DFT results

crystal; space group; system; method; volume per atom [Å3/atom]; observed
C2N4O4Te3; C2/c; -; r²SCAN+D3(BJ); 17.5; -
Bi₃SbS₃; P2₁/m; +2% biaxial strain in the (100) plane; GGA-PBEsol; 30.5; -
Ca3Au2Zn2Sb4; P-3m1; +1.2% biaxial strain in the (0001) plane; r²SCAN; 26.2; -
triuranium silicide; I4/mcm; -; r²SCAN; 18.9; volume = 19.77 Å³/atom (diffraction)
Mg₂SnSe₄; Fd-3m; -0.8% biaxial strain in the (001) plane; PET-OMAD-S+D3(BJ) (machine-learned potential); 23.5; -
Ga₃AlNAs₃; P3m1; -; SevenNet-0 (machine-learned potential); 20.8; -
chlorothiazide (C₇H₆ClN₃O₄S₂); P1; -; PET-OMAD-S+D3(BJ) (machine-learned potential); 11.0; volume = 11.34 Å³/atom (130 K, diffraction)
Zr₃Au₃Zn₃Al₂Ga; P-1; -; GGA-PBEsol; 16.9; -
Rh₅Co; P-3m1; +0.5% biaxial strain in the (0001) plane; rVV10; 14.1; -
TiNi₂Zn; P4/mmm; -; r²SCAN+rVV10; 12.4; -
SrZrN₂; I-42d; at 6 GPa; MACE-MPA-0 (machine-learned potential); 16.4; -
NiIn₅; I4/mcm; -1.5% biaxial strain in the (001) plane; PET-OMat-S (machine-learned potential); 22.6; -